Calculated properties

When tetragonal Li$_{3}$PuO$_{4}$ (I4/mmm, No. 139) is calculated with r2SCAN+SOC, the magnetic moment is 0.36 μB/atom.
When cubic CoRu$_{2}$Sb (Fm$\bar{3}$m, No. 225) is calculated with WC, the magnetic moment is 0.66 μB/atom.
When NiTiO3 (R-3) is measured, the saturation moment per atom is 0.446 μB (in a saturating field, 1.5 K, pulsed-field magnetisation). We ran PBEsol on rhombohedral nickel titanate (R32, No. 155) (R32 ordering, 75% unlike pairs) and found that its magnetic moment is 0.40 μB/atom.
When Mn3GaVSe8 (R3m) is calculated with r2SCAN (remark: doubtful), the magnetic moment is 0.54 μB/atom.
We ran HSE06 on orthorhombic MnFeCo$_{6}$ (Cmmm, No. 65) and found that its magnetic moment is 2.22 μB/atom.
We ran PBEsol+SOC on orthorhombic TiAg$_{6}$Al (Pmm2, No. 25) and found that its magnetic moment is 0.05 μB/atom.
When orthorhombic Mo$_{2}$InGaO$_{8}$ (Imm2, No. 44) (at a pressure of 7.5 GPa) is calculated with PBEsol, the magnetic moment is 0.15 μB/atom.
We ran optB88-vdW on RuIrCo (P3m1) (at 12 GPa) and found that its magnetic moment is 0.41 μB/atom.
When orthorhombic MnRhPd$_{6}$ (Fmmm, No. 69) is calculated with PBEsol, the magnetic moment is 0.54 μB/atom.
We ran TM on orthorhombic Co$_{5}$Pt$_{6}$ (Immm, No. 71) and found that its magnetic moment is 1.08 μB/atom.
When BaIrPtO6 (P312) (+0.5% biaxial strain in the (0001) plane) is calculated with LDA, the magnetic moment is 0.09 μB/atom.
We ran mBEEF on tetragonal TiCo$_{4}$Ir$_{3}$ (I4/mmm, No. 139) (at a pressure of 9 GPa) (remark: doubtful: it relaxed to a cell whose proportions differ from the given one's by over 8%) and found that its magnetic moment is 1.07 μB/atom.
We ran B3PW91 on UO2Br (Cmcm) (+1.6% uniaxial strain along [100]) and found that its magnetic moment is 0.25 μB/atom.
When orthorhombic NdNiAl$_{2}$ (Cmcm, No. 63) is calculated with mBEEF, the magnetic moment is 0.92 μB/atom.
When orthorhombic CaV$_{4}$O$_{10}$ (Pmm2, No. 25) (AFM, alternating (100) planes) is calculated with r2SCAN, the magnetic moment is 0.08 μB/atom.
We ran WC on tetragonal MnZn (P4/mmm, No. 123) (up-up-down spin configuration) and found that its magnetic moment is 0.41 μB/atom.
We ran r2SCAN on orthorhombic EuNi (Cmcm, No. 63) (same cell size and shape as EuPd) and found that its magnetic moment is 3.47 μB/atom.
We ran PBEsol+U on rhombohedral Ca$_{3}$NiMnO$_{6}$ (R$\bar{3}$c, No. 167) (-2.4% equibiaxial strain in (11$\bar{2}$0)) (remark: not the ground state) and found that its magnetic moment is 0.45 μB/atom.
We ran PBEsol on tetragonal Pd$_{9}$NiAg$_{2}$ (P4/mmm, No. 123) and found that its magnetic moment is 0.13 μB/atom.
When C6H14Cl4CoN2 (P21/c) is calculated with LDA, the magnetic moment is 0.11 μB/atom.
When trigonal Co$_{3}$CuAl$_{2}$ (P3m1, No. 156) (at a pressure of 4.5 GPa) is calculated with r2SCAN, the magnetic moment is 0.75 μB/atom.
We ran r2SCAN on rhombohedral La$_{2}$TiNiO$_{6}$ (R$\bar{3}$, No. 148) and found that its magnetic moment is 0.20 μB/atom.
When Hf2Ti2Mn3Ir (Pmmm) (+1.6% biaxial strain in the (100) plane) is calculated with r2SCAN (remark: doubtful), the magnetic moment is 0.19 μB/atom.
We ran PBEsol on tetragonal Ti$_{2}$MnFePt$_{2}$Al$_{2}$ (P$\bar{4}$m2, No. 115) and found that its magnetic moment is 0.12 μB/atom.